According to rMS-RPBEl, Ag$_2$Cs$_3$Cl$_2$Br$_3$ [I4/mmm, No. 139] has a volume of 41.8 Å³/atom.

According to r2SCAN+D3(BJ)-ATM, La3Y3Bi3Te2Se [Cm] has a density of states within about 0.4 eV of the Fermi level of 0.461 states/eV per atom and an energy of mixing from LaYBiTe and LaYBiSe in the R3m structure of 7.388 meV/atom.

According to PBEsol, Pd5Hf [Cmmm] has a volume of 15.2 Å³/atom.

At the AM05 level, YGe$_3$ [Cmcm, No. 63] shows a density of states within about 0.2 eV of the Fermi level of 0.312 states/eV per atom.

At the GFN1-xTB (tight binding) level, Al4PAs2Sb [Pmm2] (remark: without LO-TO splitting) shows a top optical phonon of 413 cm-1.

According to HISS, Mg$_2$YSbO$_6$ [R3, No. 146] has a calculated band gap of 6.36 eV.

According to r2SCAN, ZrHfCSb [P6$_3$mc, No. 186] has an energy of formation of -0.90 eV/atom.

At the PET-OMat-S (machine-learned potential) level, Pt$_2$NbGe$_3$ [Pm, No. 6] shows an energy of formation of -0.35 eV/atom.

At the HISS level, Mn$_2$Sr$_2$OS$_2$F$_2$ [I4/mmm, No. 139] (remark: without LO-TO splitting) shows a top optical phonon of 511 cm-1.

At the RPA@r2SCAN level, Sc$_2$SbSe [P$\bar{6}$m2, No. 187] shows an energy of formation of -1.40 eV/atom.

At the PET-OMat-S (machine-learned potential) level, Zn$_3$S$_2$Te [I$\bar{4}$m2, No. 119] (-0.5% uniaxial strain along [001]) shows a mean lattice thermal conductivity at 300 K of 8.839 W/(m K), a lattice thermal conductivity across the c axis at 300 K of 10.06 W/(m K) and a mean lattice thermal conductivity at 300 K with a single isotope of each element of 9.175 W/(m K).

According to optPBE-vdW, VCu$_2$RbS$_4$ [Ama2, No. 40] has a volume of 23.3 Å³/atom. In experiments on it, the volume is 22.71 Å³/atom (293 K, diffraction).